Calculated properties

MnFe$_{2}$Pd$_{4}$Ni$_{5}$ intermetallic (P4mm), biaxially strained by -3.6% in the (110) plane by PET-OMat-S (machine-learned potential) -> strain energy E$_{s}$ 29.03 meV per atom, mean in-plane normal stress in the tension-positive convention -10.90 GPa
vacancy-ordered double perovskite Cs$_{2}$TeCl$_{6}$, [110] axis strained uniaxially by -0.5% by GLLB-SC -> theoretical band gap 4.10 eV; vs experiment: unstrained Cs2TeCl6 (Fm-3m): optical gap 3.15 eV (powder, 300 K, UV-vis absorption)
Al$_{5}$PAs$_{4}$ (R3m) by GGA-PBEsol -> formation energy per atom -0.46 eV atom⁻¹
SnGe7 (P-43m) by GGA-PBE -> density of states within about 0.2 eV of the Fermi energy 0.048 states/eV per atom, Hill shear modulus 38.56 GPa, Young's modulus (Voigt–Reuss–Hill average) 93.58 GPa, elastic tensor component C$_{11}$ 92.63 GPa, elastic tensor component C$_{12}$ 35.34 GPa, elastic tensor component C$_{44}$ 47.05 GPa
Sr2ZrTiO6 (P4/mbm) by HSE03 (remark: doubtful: it includes the strain energy of another functional's geometry) -> relative energy E$_{rel}$ (reference: I4/m ordering) 3.983 meV per atom
RuCo$_{2}$Ni$_{2}$Si$_{10}$ (ruthenium cobalt nickel silicide) (R$\bar{3}$m), biaxially strained by -1% in the (0001) plane by GGA-PBEsol -> lattice parameter along the a axis 3.735 Å, lattice constant c 48.10 Å, crystal density 5.292 g/cm³, average nearest-neighbor distance ⟨d$_{NN}$⟩ 2.285 Å, minimum distance from Co to its nearest neighbors 2.248 Å, maximum first-shell bond length around cobalt 2.319 Å
zincite (ZnO), [0001] axis strained uniaxially by +1.2% by r2SCAN meta-GGA -> strain energy E$_{s}$ 0.787 meV per atom, σ (uniaxial, tension positive) 1.816 GPa
ZrSnSe2S2, sheet by GGA-PBE -> density of states within about 0.2 eV of the Fermi energy 0.165 states/eV per atom
GaAl$_{3}$N$_{4}$ (gallium aluminum nitride) (P3m1), [0001] axis strained uniaxially by +0.8% by DFT-LDA (remark: without LO-TO splitting) -> highest Γ-point phonon frequency 819 cm⁻¹
YGa$_{4}$N$_{5}$ (yttrium gallium nitride) (Immm) by MACE-MPA-0+D3(BJ) (machine-learned potential) -> volume 10.6 Å³ per atom
Sn$_{3}$SSe$_{5}$ (P3m1) by GGA-PBE -> hole effective mass (harmonic mean over directions) 0.568 m_0
MoCrS$_{4}$ (molybdenum chromium sulfide) (P$\bar{6}$m2) by rVV10 -> volume 17.6 Å³ per atom